First-principles data

* HfMoSn₂S₈ [C2/m], pressurized to 2 GPa: HSE06 V/N 22 Å^3/atom
* hexagonal BaBr2 [P-62m], +3% uniaxial strain along [1-100], other dimensions held: r2SCAN calculated band-gap energy 4.3 eV
* NbIr3 [Pm-3m]: PET-OMat-S (machine-learned potential) V/N 15 Å^3/atom [measured: volume = 14.75 Å³/atom (diffraction)]
* BaLuCuSe₃ [Cmcm]: PET-MAD-S 1.6 (machine-learned potential) V/N 25 Å^3/atom
* CaVO2 [R-3m]: HSE06 (remark: not the ground state) V/N 12 Å^3/atom
* BaPbC₄N₄S₄ [C2]: WC (remark: doubtful: it includes the strain energy of another functional's geometry) PbC₂N₂S₂–BaC₂N₂S₂ mixing energy (C2/c endmembers as reference) 6.176 meV per atom
* NbAlCo₄ [F-43m]: r2SCAN (remark: doubtful; without LO-TO splitting) ω_max(Γ) 367 cm^-1
* W2B [I4/mcm], +4.5% uniaxial strain along [100], other dimensions held: HSE06 calculated band-gap energy 0.0 eV [measured: unstrained W2B (I4/mcm): band gap = 0 eV (a metal, no gap)]
* Fr₂LiTl₃Cl₆ [Amm2]: r²SCAN+rVV10 effective mass of electrons 0.64 m_e
* InAl₃N₃P [Pm], under biaxial strain of -2.25% in the (001) plane: PBEsol strain-induced change in total energy 12.49 meV per atom, average in-plane stress (σxx + σyy)/2 (tensile > 0) -6.462 GPa
* W3Si4 [I4/mmm], +2.25% shear strain between [110] and [001]: PET-OMat-S (machine-learned potential) min. optical phonon freq. at Γ (imag. as negative) 116.0 cm^-1
* ZrTi₂CuN [P4/mmm]: r2SCAN density of states within about 0.4 eV of the Fermi energy 0.700 states/eV per atom, highest phonon frequency at q = 0 for the cell used in the calculation 673.8 cm^-1
* ScVO4 [Cmcm]: PBEsol (remark: without LO-TO splitting) ω_max(Γ) 928 cm^-1 [measured: ScVO4 (I41/a): highest zone-centre phonon = 826.1 cm⁻¹ (powder, Raman)]
* Ti₆CN₅ [P-6m2]: PET-OMat-S (machine-learned potential) formation energy -1.2 eV atom⁻¹
* MgCdSc8Zr2 [I4/mmm]: PBEsol V/N 23 Å^3/atom
* lithium indium disulfide (LiInS₂) [Pmn2₁]: PET-OMAD-S (machine-learned potential) bulk elastic modulus 34 GPa
* TiRhGe [P-62m]: r²SCAN-L density of states within about 0.2 eV of the Fermi energy 0.948 states/eV per atom
* FrAu₂CuS₂ [C2/m]: r2SCAN min. optical phonon freq. at Γ (imag. as negative) 40.24 cm^-1, direction-averaged optical dielectric constant 4.965, directionally averaged long-wavelength refractive index 2.228
* RbBeAs [P-6m2]: HSE06 Debye temperature derived from elastic moduli 318.5 K
* SrIrFeGe₂ [F222]: PBEsol (remark: doubtful: it relaxed to a cell whose proportions differ from the given one's by over 8%) total magnetic moment per atom 0.1 Bohr magnetons per atom
* B2 VFe: SCAN (remark: doubtful) total magnetic moment per atom 0.4 Bohr magnetons per atom [measured: net moment = 0.41 μB/atom (roughly)]
* Ta₃Pd [Cmmm]: PET-OMAD-S (machine-learned potential) Hill-averaged shear modulus GH 52.91 GPa, polycrystalline Young's modulus (Hill) 145.6 GPa, νH 0.376, polycrystalline longitudinal elastic wave velocity vl 4.076 km/s, transverse wave speed cT in a polycrystalline solid 1.816 km/s, Debye temperature derived from elastic moduli 238.2 K
* chalcostibite copper antimony disulphide [Pnma], under biaxial strain of -2.4% in the (100) plane: PET-OMat-S+D3(BJ) (machine-learned potential) strain-induced change in total energy 9.829 meV per atom, average in-plane stress (σxx + σyy)/2 (tensile > 0) -3.401 GPa
* Na2GeCl4 [Cmmm]: PET-OMat-S (machine-learned potential) Debye temperature derived from elastic moduli 228.9 K